Calculated properties

rhombohedral Sc8P3S4O [R-3m, no. 166], I_S (site 1 of 2), 1 in 8 / DFT (r2SCAN) / a: 7.336 Å / c-axis lattice parameter: 18.25 Å / average distance from the dopant site to its 6 nearest neighbors: 2.995 Å / relative change in mean atomic volume: 2.286 %
moissanite-6H (carborundum), O_C (site 3 of 3), 1 in 24 / DFT (r2SCAN) / a: 3.085 Å / c-axis lattice parameter: 15.12 Å / relative change in mean atomic volume: 0.498 %
monoclinic Fe3Ge2 [C2/m, no. 12], Co_Fe, 1 in 18 / DFT (r2SCAN) / a: 8.687 Å / unit cell dimension b: 5.024 Å / c-axis lattice parameter: 6.926 Å / average distance from the dopant site to its 11 nearest neighbors: 2.540 Å / relative change in mean atomic volume: 0.022 %
Hf4Zr2C3N3 [Pmm2] / DFT (r2SCAN) / a: 3.258 Å / unit cell dimension b: 4.603 Å / c-axis lattice parameter: 9.775 Å
triclinic Na4NiTeO6 [P-1, no. 2] / DFT (r2SCAN) / a: 5.396 Å / unit cell dimension b: 5.633 Å / c-axis lattice parameter: 9.529 Å; vs observed: a = 5.405, b = 5.668, c = 9.565 Å (293 K, X-ray diffraction, on the paper's own axes)
AlB2-type scandium diboride, W_Sc, 1 in 8 / DFT (r2SCAN) / a: 3.116 Å / c-axis lattice parameter: 3.472 Å / average distance from the dopant site to its 12 nearest neighbors: 2.463 Å / relative change in mean atomic volume: -3.173 %
monoclinic Al3As2Sb [Pm, no. 6] / hybrid DFT (HSE06) / a: 7.166 Å / unit cell dimension b: 4.130 Å / c-axis lattice parameter: 10.12 Å
trigonal IrGe4 [P3_121, no. 152], Sn_Ir, 1 in 6 / DFT (r2SCAN) / a: 6.304 Å / c-axis lattice parameter: 7.924 Å / average distance from the dopant site to its 8 nearest neighbors: 2.866 Å / relative change in mean atomic volume: 3.633 %
A15 V3Co, Al_V, 1 in 24 / DFT (r2SCAN) / a: 4.619 Å / average distance from the dopant site to its 14 nearest neighbors: 2.691 Å / relative change in mean atomic volume: 0.197 %
L12 NbRu3, Si_Ru, 1 in 24 / DFT (r2SCAN) / a: 3.868 Å / average distance from the dopant site to its 12 nearest neighbors: 2.742 Å / relative change in mean atomic volume: -0.272 %
tetragonal Ta7Nb [I4/mmm, no. 139], Zr_Ta (site 1 of 3), 14.3% Zr / DFT (r2SCAN) / a: 4.697 Å / c-axis lattice parameter: 13.46 Å / average distance from the dopant site to its 8 nearest neighbors: 2.929 Å / relative change in mean atomic volume: 2.944 %
orthorhombic silver indium ditelluride (AgInTe2) [Pmn2_1, no. 31] / DFT (r2SCAN) / a: 4.629 Å / unit cell dimension b: 9.171 Å / c-axis lattice parameter: 6.469 Å / mass density: 5.779 g/cm3 / mean nearest-neighbour distance: 2.763 Å / average nearest-neighbor distance around Ag (CN = 4): 2.787 Å; vs observed: AgInTe2 (chalcopyrite, I-42d): density = 6.05 g/cm³ (298 K)
hexagonal ZrPtAl [P-62c, no. 190], Pd_Pt (next to 6 Al and 3 Zr), 1 in 12 / DFT (r2SCAN) / a: 7.095 Å / c-axis lattice parameter: 7.318 Å / average distance from the dopant site to its 9 nearest neighbors: 2.685 Å / relative change in mean atomic volume: -0.044 %
Pd2Au4In3, (001) surface slab, about 8 Å thick (on the ordered crystal's own axes) / DFT (PBEsol) / a: 9.715 Å / unit cell dimension b: 12.84 Å / mean nearest-neighbour distance: 2.713 Å / distance between the outermost atomic planes: 6.992 Å
triclinic Tl2SiSe3 [P-1, no. 2], I_Se (site 3 of 3), 5.56% I / DFT (r2SCAN) / a: 7.020 Å / unit cell dimension b: 7.098 Å / c-axis lattice parameter: 8.930 Å / relative change in mean atomic volume: 2.983 %
KSrBi, (10-10) surface slab, about 10 Å thick / DFT (PBEsol) / a: 5.882 Å / unit cell dimension b: 7.206 Å / mean nearest-neighbour distance: 3.313 Å / distance between the outermost atomic planes: 8.534 Å
cubic Ca6PtO8 [Fm-3m, no. 225] / DFT (PBEsol) / a: 9.410 Å
triclinic Cd4HgSeTe4 [P1, no. 1], Cu_Cd (site 4 of 4), 1 in 12 / DFT (r2SCAN) / a: 4.540 Å / unit cell dimension b: 6.408 Å / c-axis lattice parameter: 12.04 Å / average distance from the dopant site to its 4 nearest neighbors: 2.576 Å / relative change in mean atomic volume: -2.405 %
monoclinic FeCo2PdN [P2/m, no. 10] / DFT (PBEsol) / a: 3.736 Å / unit cell dimension b: 3.737 Å / c-axis lattice parameter: 3.805 Å
tetragonal CaCo2SiP [I4mm, no. 107], Fe_Co, 1 in 10 / DFT (r2SCAN) / a: 3.805 Å / c-axis lattice parameter: 9.802 Å / average distance from the dopant site to its 4 nearest neighbors: 2.215 Å / relative change in mean atomic volume: 0.261 %
chalcopyrite ZGP [I-42d, no. 122], Ti_Ge, 1 in 8 / DFT (r2SCAN) / a: 5.455 Å / c-axis lattice parameter: 10.78 Å / average distance from the dopant site to its 4 nearest neighbors: 2.382 Å / relative change in mean atomic volume: 0.718 %
tetragonal YSc2Rh3 [P4/mmm, no. 123], Au_Rh (13-fold site), 1 in 12 / DFT (r2SCAN) / a: 3.256 Å / c-axis lattice parameter: 10.12 Å / average distance from the dopant site to its 13 nearest neighbors: 3.040 Å / relative change in mean atomic volume: 1.399 %
tetragonal ScAg5 [P4/mmm, no. 123], Cu_Ag (next to 10 Ag), 1 in 20 / DFT (r2SCAN) / a: 3.436 Å / c-axis lattice parameter: 9.091 Å / average distance from the dopant site to its 10 nearest neighbors: 2.805 Å / relative change in mean atomic volume: -1.267 %
Y2HfPt3Si4 [P-4m2], Au substituting for Pt (8-fold site), 1 in 9 / DFT (r2SCAN) / a: 4.158 Å / c-axis lattice parameter: 10.51 Å / average distance from the dopant site to its 8 nearest neighbors: 2.816 Å / relative change in mean atomic volume: 0.657 %